Calculated properties

Compound; Space group; System; Method; Remark; Volume [Å³/atom]; measured
GdTeSe2O; P4/nmm; -; r²SCAN; -; 22.6; -
ScTiFe3Re; R3m; -; r²SCAN; "not the ground state; doubtful"; 14.5; -
Zr4Rh4As3P; P-43m; -; r²SCAN; -; 18.4; -
cubic antiperovskite Sr₃GeO; Pm-3m; -; r²SCANh; -; 25.6; Sr3GeO (Pnma): volume 25.73 Å³/atom (diffraction)
TiTaW2; Pmmm; -; LDA; -; 15.7; -
BaSrSi₄; F-43m; -; r²SCAN+D3(BJ); -; 24.1; -
LiCd₂InSe₄; I-42m; -; r²SCAN; -; 27.6; -
CaNb2O6; C2/m; -; PBEsol; -; 13.6; CaNb2O6 (Pbcn): volume 12.41 Å³/atom (diffraction)
A15 V₃Au; -; ε_biax = +1.6% in the (110) plane; LDA; -; 13.8; unstrained V3Au (Pm-3m): volume 15.57 Å³/atom (diffraction)
Bi₄O₄TeS; Cmmm; -; LDA; -; 18.3; -
BaSrGa₂Si₂; P4mm; -; HSE06; -; 26.5; -
LiAlF4; Cmmm; -; PET-MAD-S 1.6 (machine-learned potential); -; 9.7; -
Heusler TiCu₂Al; -; ε_biax = +2% in the (110) plane; EAM (force field); -; 14.9; unstrained TiCu2Al (Fm-3m): volume 13.66 Å³/atom (diffraction)
In2O3; P63/mmc; at 2 GPa; LDA; -; 12.9; In2O3 (R-3c) at ambient pressure: volume 12.61 Å³/atom (diffraction)
HfSeTe; P3m1; pressure: 1.5 GPa; HSE06+D3(BJ); -; 24.9; -
Rb₂KInIBr₃; Pm; -; HSE06; -; 42.0; -